DFT results

Within DFT (r2SCAN), orthorhombic Ag6Ti2HfMg3 [Cmmm, #65] (-1% uniaxial strain parallel to [100]) is found to have a largest Mg–ligand distance in the first coordination shell of 3.067 Å and a mean transverse strain ε_trans of 0.405 %.
tetragonal Co8Ti [I4/mmm, #139] was studied in DFT-PBEsol, where its a equals 7.436 Å, its c equals 3.496 Å, its volumetric mass density equals 8.923 g/cc, its mean nearest-neighbour (NN) spacing equals 2.397 Å, its shortest Ti–neighbor distance in the first coordination shell equals 2.525 Å and its largest Ti–ligand distance in the first coordination shell equals 2.526 Å.
Within hybrid DFT (HSE06), cubic LaBi (lanthanum monobismuthide) [Fm-3m, #225] (remark: doubtful: it includes the strain energy of another functional's geometry) is found to have a formation energy of -1.30 eV atom⁻¹. Experiment gives LaBi (Fm-3m) a formation enthalpy of -53 kcal/mol (NaCl type).
Within LAK, tetragonal Zr5S4 [I4/m, #87] ((001)-plane biaxial strain: +1.5%) is found to have a density of states within about 0.2 eV of the Fermi energy of 0.684 states/eV per atom.
hexagonal TiCsI3 [P63/mmc, #194] ((10-10)-plane biaxial strain: +2%) was studied in HSE12, where its max. atomic spin moment ms equals 1.553 μ_B.
Within DFT-PBEsol, monoclinic Cd4CuAg [C2/m, #12] is found to have an atomic volume of 17.9 Å3/atom.
Within PET-OMAD-S (machine-learned potential), tetragonal Al6AgBa [P4/mmm, #123] is found to have a formation energy of -0.15 eV atom⁻¹.
tetragonal Pd3Y2Zn [P4/mmm, #123] ((001) in-plane biaxial strain of +2%, no out-of-plane cell relaxation) was studied in DFT (r2SCAN) (remark: doubtful: the k-mesh, or the interpolation on it, may be too coarse), where its mean nearest-neighbour (NN) spacing equals 2.881 Å, its shortest Pd–neighbor distance in the first coordination shell equals 2.703 Å and its largest Pd–ligand distance in the first coordination shell equals 3.042 Å.
Within HSE06+D3(BJ), trigonal Sr2TeCl2 [P-3m1, #164] is found to have a conduction-band effective mass of 0.48 m_0.
rhombohedral Al4AgGdGe2 [R-3m, #166] was studied in hybrid DFT (HSE06), where its formation energy equals -0.30 eV atom⁻¹.
tetragonal WCo5Si4 [P4/mmm, #123] was studied in TM, where its calculated E_gap equals 0.00 eV.
Within PET-MAD-S 1.6 (machine-learned potential), monoclinic Sc6BC [P2/m, #10] ((001)-plane biaxial strain: +1.6%) is found to have an atomic volume of 21.0 Å3/atom.
monoclinic Au3Cu5Co2Fe2 [Cm, #8] was studied in DFT-PBEsol, where its density of states within about 0.4 eV of the Fermi energy equals 0.643 states/eV per atom, its spin polarisation near the Fermi level equals -51.09 % and its max. atomic spin moment ms equals 2.777 μ_B.
Within TM, trigonal Al2Mg2Se5 [P-3m1, #164] (sheared by +1.5% between the [1-100] and [0001] axes) is found to have a calculated E_gap of 1.63 eV.
monoclinic Al2Ni3Co3Nb4 [Pm, #6] was studied in AM05, where its density of states within about 0.4 eV of the Fermi energy equals 1.206 states/eV per atom.
Within MACE-MPA-0 (machine-learned potential), In2AlP2As [Cm] is found to have a frequency of the lowest Γ-point optical mode (negative values denote imaginary frequencies) of 69.44 1/cm.
monoclinic RuVHf4N4 [Cm, #8] was studied in DFT (r2SCAN), where its calculated E_gap equals 0.00 eV.
Within DFT (r2SCAN), Mg2Cd3Se3Te2 [R3m] is found to have an a of 4.418 Å, a c of 53.94 Å, a volumetric mass density of 4.797 g/cc and a mean nearest-neighbour (NN) spacing of 2.658 Å.
Within rev-vdW-DF2, SnGeSeTe [Pm] (-1.5% biaxial strain in the (001) plane) is found to have an atomic volume of 27.2 Å3/atom.
Within DFT (LDA), cubic Sn2Ir [Fm-3m, #225] ((110)-plane biaxial strain: -1.5%) is found to have a density of states within about 0.2 eV of the Fermi energy of 0.420 states/eV per atom, a ⟨vF⟩ of 7.554 10⁵ m/s, an E_strain of 4.851 meV per atom and an average in-plane stress (σxx + σyy)/2 (tensile > 0) of -2.721 GPa.
Within HSEsol, Hg2MgTe3 [I4/mmm] is found to have an atomic volume of 26.7 Å3/atom.
Within r²SCAN+D3(BJ), monoclinic MoV2Te6 [C2/m, #12] (under uniaxial strain of +1.5% in the [100] direction, other dimensions fixed) (remark: doubtful) is found to have a density of states within about 0.2 eV of the Fermi energy of 0.353 states/eV per atom.
Within DFT-PBEsol, Sc3Sb2Bi [P63/mmc] is found to have a formation energy of -0.90 eV atom⁻¹.
monoclinic C12H6Se6 [C2/c, #15] (at 2 GPa) was studied in r²SCAN+D4, where its atomic volume equals 13.3 Å3/atom. In experiments on C12H6Se6 (C2/c) at ambient pressure, the volume is 16.01 Å³/atom (295 K, diffraction).